Crystal	Symmetry	Case	Theory	Remark	Electron affinity [eV]	experiment
bismuth selenobromide	P63mc	nanosheet, 2L	HSE06+D3	doubtful	5.12	-
Hf3TiS4Se4	-	nanosheet	r2SCAN	-	5.42	-
BiGaO3	P21/c	(001) surface, 15.1 Å film	r2SCAN+rVV10	-	2.67	-
PtOF2	-	nanosheet	SOGGA	-	7.95	-
Sr2GeO4	Fddd	(010) surface, 7.8 Å film	HISS	-	2.28	-
(11-20)-oriented K6O2Se surface	P-31m	thickness t = 10.3 Å	LDA	-	0.91	-
uranyl fluoride	R-3m	nanosheet, 4L	SOGGA	-	6.29	-
ZrS2	P21/m	(100) surface, 14.4 Å film	r2SCAN	-	4.84	-
Mg2CdSe2Te	Cmc21	(100) surface, 6.5 Å film	r2SCAN	-	3.12	-
KAuSe	Cmcm	(010) surface, 12.2 Å film	r2SCAN	-	2.25	-
CoC4N2H8O4	C2/m	nanosheet, number of layers: 1	rVV10	-	4.27	-
γ-InSe	R3m	sheet, 2 layers	PBEsol+D3(BJ)	-	4.64	InSe (layered, R3m): electron affinity = 4.45 eV (few layers)
(100)-oriented IrSbAs surface	P21/c	thickness t = 11.6 Å	r2SCAN	-	4.86	-
vanadium diselenide	R3m	nanosheet, number of layers: 1	rVV10	-	5.38	-
SiSn	Pnnm	(001) surface, 10.6 Å film, hydrogen-capped	r2SCAN	-	3.40	-
(010)-oriented BaLaAgS3 surface	P21/m	thickness t = 6.4 Å	r2SCAN	-	2.60	-